Calculated properties

When Ti2InC (P63/mmc) is calculated with DFT (LDA) (remark: without LO-TO splitting), the highest Γ-point phonon frequency is 665 1/cm.
When rocksalt BaSe (Fm-3m) is calculated with BLYP (remark: without LO-TO splitting), the highest Γ-point phonon frequency is 92 1/cm. In experiments on BaSe (Fm-3m), the highest zone-centre phonon is 100 cm⁻¹ (infrared reflection TO mode).
We ran revPBE+D3 on t-Na3SbS4 (remark: without LO-TO splitting) and found that its highest Γ-point phonon frequency is 385 1/cm.
When Ti3GeC2 (P63/mmc) is calculated with r2SCAN+D3 (remark: without LO-TO splitting), the highest Γ-point phonon frequency is 687 1/cm. Measurements on it find a highest zone-centre phonon of 664 cm⁻¹ (highest Raman-active mode, A1g, Raman spectroscopy).
We ran B3LYP on powellite (CaMoO4) (remark: without LO-TO splitting) and found that its highest Γ-point phonon frequency is 903 1/cm. Measurements on it find a highest zone-centre phonon of 879 cm⁻¹ (spontaneous Raman).
We ran rVV10 on LiNiPO4 (Pnma) (remark: without LO-TO splitting) and found that its highest Γ-point phonon frequency is 1048 1/cm.
When Ba3V2O8 (R-3m) is calculated with PET-OMat, harmonic, on a structure that the potential relaxed and DFT didn't (remark: without LO-TO splitting), the highest Γ-point phonon frequency is 837 1/cm.
We ran r2SCANh on rock-salt EuTe (Fm-3m) (remark: without LO-TO splitting) and found that its highest Γ-point phonon frequency is 105 1/cm. In experiments on EuTe (Fm-3m), the highest zone-centre phonon is 110 cm⁻¹ (at 5 K, by far-infrared transmission, on a film).
We ran r2SCAN+rVV10 on YAG (Y3Al5O12) (Ia-3d) (remark: without LO-TO splitting) and found that its highest Γ-point phonon frequency is 872 1/cm. When it is measured, the highest zone-centre phonon is 857 cm⁻¹ (garnet, powder, 300 K, Raman spectroscopy).
We ran RPBE on EuPd2Si2 (I4/mmm) (remark: without LO-TO splitting) and found that its highest Γ-point phonon frequency is 336 1/cm. Experimentally, it has a highest zone-centre phonon of 339 cm⁻¹ (tetragonal ThCr2Si2-type, single crystal, 300 K, Raman scattering).
We ran r2SCAN-L on rutile ZnF2 (P42/mnm) (remark: without LO-TO splitting) and found that its highest Γ-point phonon frequency is 509 1/cm. Experiment gives ZnF2 (P42/mnm) a highest zone-centre phonon of 522 cm⁻¹ (polarized Raman scattering at room temperature).
When c-BN is calculated with vdW-DF-cx (remark: without LO-TO splitting), the highest Γ-point phonon frequency is 1034 1/cm. When it is measured, the highest zone-centre phonon is 1056 cm⁻¹ (zinc blende (cubic), Raman scattering).
We ran vdW-DF-cx on cubic SrTiO3 (Pm-3m) (remark: without LO-TO splitting) and found that its highest Γ-point phonon frequency is 535 1/cm. In the lab, it shows a highest zone-centre phonon of 546 cm⁻¹ (cubic perovskite, earlier experimental reports).
We ran r2SCAN+rVV10 on bismuthinite (Bi2S3) (remark: without LO-TO splitting) and found that its highest Γ-point phonon frequency is 305 1/cm.
When scheelite-type BaMoO4 is calculated with vdW-DF-cx (remark: without LO-TO splitting), the highest Γ-point phonon frequency is 885 1/cm. In the lab, it shows a highest zone-centre phonon of 892 cm⁻¹ (spontaneous Raman).
When zircon-type ScPO4 (I41/amd) is calculated with r2SCAN+D3 (remark: without LO-TO splitting), the highest Γ-point phonon frequency is 1089 1/cm.
We ran vdW-DF2 on zincblende ZnSe (F-43m) (remark: without LO-TO splitting) and found that its highest Γ-point phonon frequency is 175 1/cm. Experiment gives ZnSe (F-43m) a highest zone-centre phonon of 207 cm⁻¹ (zincblende, Raman scattering).
When WTe2 (Pmn21) is calculated with PBEsol, harmonic, on the crystal relaxed again in that (remark: without LO-TO splitting), the highest Γ-point phonon frequency is 237 1/cm.
When sylvanite AgAuTe4 is calculated with PBE+D3 (remark: without LO-TO splitting), the highest Γ-point phonon frequency is 167 1/cm. In experiments on it, the highest zone-centre phonon is 158 cm⁻¹ (300 K, polarized Raman).
When monoclinic Ga2S3 is calculated with RPBE (remark: without LO-TO splitting), the highest Γ-point phonon frequency is 377 1/cm. Experiment gives it a highest zone-centre phonon of 407 cm⁻¹ (powder, Raman scattering).
When diamond cubic Si (Fd-3m) is calculated with vdW-DF-cx (remark: without LO-TO splitting), the highest Γ-point phonon frequency is 509 1/cm. When it is measured, the highest zone-centre phonon is 520 cm⁻¹ (diamond cubic, single crystal, micro-Raman).
When rutile MgF2 (P42/mnm) is calculated with RPBE (remark: without LO-TO splitting), the highest Γ-point phonon frequency is 468 1/cm. Experimentally, it has a highest zone-centre phonon of 511.2 cm⁻¹ (rutile, single crystal, 300 K, Raman spectroscopy).
When chalcopyrite AgGaS2 is calculated with r2SCAN+rVV10 (remark: without LO-TO splitting), the highest Γ-point phonon frequency is 367 1/cm. Experiment gives it a highest zone-centre phonon of 368.3 cm⁻¹ (E(TO) mode).
When diamond (C) is calculated with LAK (remark: without LO-TO splitting), the highest Γ-point phonon frequency is 1342 1/cm. As measured, it has a highest zone-centre phonon of 1331 cm⁻¹ (diamond, Raman).
We ran PBEsol, harmonic, on the crystal relaxed again in that on 1T-ZrS2 (remark: without LO-TO splitting) and found that its highest Γ-point phonon frequency is 323 1/cm. Experimentally, it has a highest zone-centre phonon of 334 cm⁻¹ (1T trigonal, 300 K, micro-Raman spectroscopy).
We ran PBE0 on rock-salt KBr (Fm-3m) (remark: without LO-TO splitting) and found that its highest Γ-point phonon frequency is 105 1/cm. In the lab, KBr (Fm-3m) shows a highest zone-centre phonon of 115 cm⁻¹ (film, far-infrared transmission).
We ran OFR2 on Cu2ZnSnSe4 (I-42m) (remark: without LO-TO splitting) and found that its highest Γ-point phonon frequency is 227 1/cm. In experiments on Cu2ZnSnSe4 (I-4), the highest zone-centre phonon is 236 cm⁻¹ (powder, Raman).
We ran optB88-vdW on TiS3 (P21/m) (remark: without LO-TO splitting) and found that its highest Γ-point phonon frequency is 529 1/cm. Measurements on TiS3 (P21/m) find a highest zone-centre phonon of 556 cm⁻¹ (monoclinic, 300 K, Raman spectroscopy).
We ran DFT (PBE) on chalcopyrite ZnSnP2 (remark: without LO-TO splitting) and found that its highest Γ-point phonon frequency is 337 1/cm.
We ran B3LYP on wurtzite InN (P63mc) (remark: without LO-TO splitting) and found that its highest Γ-point phonon frequency is 568 1/cm. Measurements on InN (F-43m) find a highest zone-centre phonon of 457 cm⁻¹ (film, Raman scattering).
When rock-salt CaSe (Fm-3m) is calculated with r2SCAN+D3 (remark: without LO-TO splitting), the highest Γ-point phonon frequency is 187 1/cm. Experiment gives CaSe (Fm-3m) a highest zone-centre phonon of 168 cm⁻¹ (single crystal, infrared reflection).
When CsCl-type TlCl is calculated with HSE06+D3 (remark: D3 may have made this false; without LO-TO splitting), the highest Γ-point phonon frequency is 56 1/cm. When it is measured, the zone-centre TO phonon is 64 cm⁻¹ (far-infrared spectroscopy).